DFT results

When Mg4O30Zr13 (P1, no. 1) is calculated with DFT-r2SCAN, the mean atomic volume is 11.5 Å³ per atom.
Measurements on BeH2 (Ibam) find a volume of 8.09 Å³/atom (diffraction). When BeH2 (P-4m2, no. 115) is calculated with DFT-r2SCAN, the mean atomic volume is 8.1 Å³ per atom.
When AuPt2Sb4YZr2 (I-42d, no. 122) is calculated with DFT-r2SCAN, the mean atomic volume is 22.1 Å³ per atom.
We ran r2SCANh on Al2BiHgLiTe3 (Pmm2, no. 25) and found that its mean atomic volume is 31.7 Å³ per atom.
When MgN2Zn2 (P-3m1, no. 164) is calculated with DFT-r2SCAN, the mean atomic volume is 10.9 Å³ per atom.
We ran DFT-r2SCAN on Ti2GeSi3 (C2221) and found that its mean atomic volume is 14.4 Å³ per atom.
When MoSeTe (Pnma, no. 62) is calculated with r2SCAN+rVV10, the mean atomic volume is 23.9 Å³ per atom.
We ran r2SCAN+rVV10 on Be2MgP2 (P-3m1, no. 164) and found that its mean atomic volume is 14.2 Å³ per atom.
When Sn3Yb (Pm-3m) is measured, the volume is 25.68 Å³/atom (diffraction). When AuCu3-type Sn3Yb is calculated with DFT-r2SCAN, the mean atomic volume is 25.7 Å³ per atom.
We ran LAK on K3LiMgP14 (P1, no. 1) and found that its mean atomic volume is 27.2 Å³ per atom.
We ran DFT-HSE06 on CeHfO4 (P-4m2, no. 115) and found that its mean atomic volume is 12.0 Å³ per atom.
Measurements on KNbO3 (P4mm) find a volume of 12.98 Å³/atom (diffraction). When rhombohedral KNbO3 (R3m, no. 160) is calculated with DFT-r2SCAN, the mean atomic volume is 13.0 Å³ per atom.